Calculated properties

compound & symmetry & experiment & theory & bulk modulus [GPa] \\
\hline
NaGdTiO4 & Pbcm & - & r²SCAN+U+rVV10 & 121 \\
pyrite-type PtBi2 & Pa-3 & - & r²SCAN & 93 \\
uranium rhenium boride UReB$_3$ & #194 & - & r²SCAN & 250 \\
sodium calcium rhodium germanide NaCaRh$_4$Ge$_4$ & #123 & - & r²SCAN & 102 \\
Ti$_2$Rh$_5$Ga intermetallic & #55 & - & r²SCAN & 233 \\
cadmium zinc sulfide Cd$_2$ZnS$_3$ & #44 & - & r²SCAN+rVV10 & 68 \\
yttrium mercury selenide Y$_3$HgSe$_2$ & #71 & - & r²SCAN+rVV10 & 75 \\
calcium magnesium mercury oxide CaMg$_7$Hg$_8$O$_{16}$ & #12 & - & PBEsol & 98 \\
hafnium silicide Hf$_5$Si$_4$ & #92 & - & r²SCAN & 153 \\
Sn$_8$AuAg$_{15}$Te$_{16}$Se$_8$ & #1 & - & r²SCAN+rVV10 & 44 \\
L12 Ir$_3$Ti & - & - & r²SCAN & 320 \\
thiospinel Rh$_2$CoS$_4$ & #227 & - & r²SCAN & 106 \\
yttrium rhodium silicide Y$_2$RhSi$_2$ & #12 & - & r²SCAN+rVV10 & 113 \\
Lu$_2$GeO$_5$ & #15 & - & r²SCAN & 88 \\
LaAg$_2$Al$_2$ intermetallic & #129 & - & r²SCAN & 83 \\
Rh3TlSnS2 & R-3m & - & r²SCAN+rVV10 & 117 \\
DyCu2Ge2 & I4/mmm & - & r²SCAN & 113 \\
ordered HgGe$_{0.5}$Si$_{0.5}$P$_2$ & #82 & - & r²SCAN+rVV10 & 83 \\
SrMnN2 & P21/c & - & r²SCAN & 92 \\
lithium magnesium silicide Li$_2$Mg$_3$Si$_2$ & #166 & - & r²SCAN+rVV10 & 52 \\
copper rhodium tin sulfide CuRhSnS$_4$ & #74 & - & r²SCAN+rVV10 & 101 \\
ZnBeTe2 & I-42d & - & r²SCAN+rVV10 & 57 \\
In$_4$CdSb$_4$S & #44 & - & r²SCAN+rVV10 & 47 \\
brannerite-type ZnV2O6 & C2/m & bulk modulus 129 GPa (monoclinic ambient phase, 300 K, high-pressure synchrotron powder XRD) & r²SCAN+rVV10 & 103 \\